The (001) facet of baddeleyite-type titanium dioxide in #14 (4.9 Å film) was studied in PBEsol, where its IP equals 7.49 eV. Measurements on TiO2 (P42/mnm) find an ionisation energy of 7.57 eV (single crystal, (001) face, UPS work function plus XPS valence-band edge).
The (100) facet of dicesium trisulfide (Cs2S3) in #36 (7.6 Å film) was studied in LDA, where its IP equals 4.26 eV.
Within PBEsol, the (010) surface of Nb2O5 in Pmmn (19.3 Å film) is found to have an IP of 5.80 eV. Measurements on Nb2O5 (phase not stated) find an ionisation energy of 7.79 eV.
Within vdW-DF-cx, a sheet of ordered W0.5Mo0.5Se2 is found to have an IP of 5.50 eV.
Within SCAN, the (001) facet of bismuth phosphate (BiPO4) in #63 (14.4 Å film) is found to have an IP of 7.54 eV.
A sheet of arsenic telluride (As2Te3) was studied in PBE, where its IP equals 4.79 eV.
Within r2SCAN, the (110) facet of ordered PbTe0.25S0.25Se0.5 in #99 (12.3 Å film) is found to have an IP of 4.47 eV.
Within PBEsol, P incorporated on the S sublattice (P_S) in a sheet of indium monosulfide (InS) (12.5% P) is found to have an IP of 5.93 eV.
Within rev-vdW-DF2, a sheet of WSeTe in #44 (2 layers) is found to have an IP of 4.94 eV.
Within PBEsol, a sheet of CoCrCl6 is found to have an IP of 6.42 eV.
The (010) facet of GaAlO3 in #9 (5.6 Å film) was studied in PBE, where its IP equals 6.97 eV.
Within HSE06@PBE, the (001) facet of hafnium oxide (HfO2) in #61 (10.1 Å film) is found to have an IP of 8.38 eV.
The (010) facet of BeZnSTe in #8 (9.7 Å film) was studied in PBEsol, where its IP equals 5.67 eV.
A sheet of ordered In0.5Ga0.5S0.5Se0.5 in #160 (1 layer) was studied in PBE+D3 (remark: doubtful), where its IP equals 5.91 eV.
Within r2SCAN, the (10-10) surface of Li2HCl in R-3m (5.8 Å film) is found to have an IP of 5.88 eV.
The (110) surface of ScAlN2 in P4/mmm (4.3 Å film) was studied in HSE06, where its IP equals 4.19 eV.